Computed values

Al2InN3 (Pm) was studied in SevenNet-0+D3(BJ) (machine-learned potential), where its volume per atom equals 12.1 A^3/atom.
Pb3Si2GeCl18 (R32) was studied in MACE-MPA-0+D3(BJ) (machine-learned potential), where its volume per atom equals 31.2 A^3/atom.
ordered Sn0.1875Si0.125Ge0.6875 (Pm) was studied in GFN1-xTB (tight binding), where its volume per atom equals 25.5 A^3/atom.
Within PET-OMat-S (machine-learned potential), NiPtFe2 (C2/m) is found to have a volume per atom of 12.7 A^3/atom.
CuPt-ordered In0.5Ga0.5Sb (R3m) was studied in MACE-MPA-0+D3(BJ) (machine-learned potential), where its volume per atom equals 31.7 A^3/atom.
Within DFT-r2SCAN, PdRuGe2 (Pmn2_1) is found to have a volume per atom of 15.3 A^3/atom.
WSTe (R3m) was studied in PET-MAD-S 1.6+D3(BJ) (machine-learned potential), where its volume per atom equals 21.3 A^3/atom.
Within DFT-PBEsol, KFe2As2 (I4/mmm) is found to have a volume per atom of 18.8 A^3/atom.
Within DFT-PBE, GaIn2N3 (Cm) is found to have a volume per atom of 14.5 A^3/atom.
Measurements on Ag2LiGe (Fm-3m) find a volume of 15.82 Å³/atom (diffraction). Ag2LiGe (Fm-3m) was studied in MACE-MPA-0 (machine-learned potential), where its volume per atom equals 16.5 A^3/atom.
W2ZnMgO8 (P2) was studied in MACE-MPA-0 (machine-learned potential), where its volume per atom equals 11.6 A^3/atom.
Within rev-vdW-DF2, In3AlSb3N (R3m) is found to have a volume per atom of 28.5 A^3/atom.
GaBN2 (P3m1) was studied in DFT-PBEsol, where its volume per atom equals 8.6 A^3/atom.
ordered GaSe0.5S0.5 (R3m) was studied in PET-OMAD-S+D3(BJ) (machine-learned potential), where its volume per atom equals 21.5 A^3/atom.
Pd6RbK3Te8 (C2) was studied in MACE-MPA-0 (machine-learned potential), where its volume per atom equals 31.0 A^3/atom.
Hf2TiSe6 (R-3) was studied in PBE+D3(BJ), where its volume per atom equals 23.0 A^3/atom.
Experimentally, ZrO2 (P42/nmc) has a volume of 11.16 Å³/atom (diffraction). Within SevenNet-l3i5 (machine-learned potential), t-ZrO2 is found to have a volume per atom of 11.7 A^3/atom.
Within DFT-PBEsol, SnGeN2 (Ima2) is found to have a volume per atom of 13.8 A^3/atom.
Co3Re (Imm2) was studied in DFT-PBE, where its volume per atom equals 11.7 A^3/atom.
ordered Sc0.5Al0.5N (P3m1) was studied in PET-OMat-S (machine-learned potential), where its volume per atom equals 12.6 A^3/atom.
Within DFT-r2SCAN, TaBiBa2O6 (C2/m) is found to have a volume per atom of 15.8 A^3/atom.
Within DFT-PBEsol, Cs2GeCS (P-6m2) is found to have a volume per atom of 26.4 A^3/atom.
ordered Cd0.5Hg0.5Te (Pmn2_1) was studied in Stillinger-Weber (force field), where its volume per atom equals 33.8 A^3/atom.
Within rev-vdW-DF2, GeSb2Se4 (R3m) is found to have a volume per atom of 26.0 A^3/atom.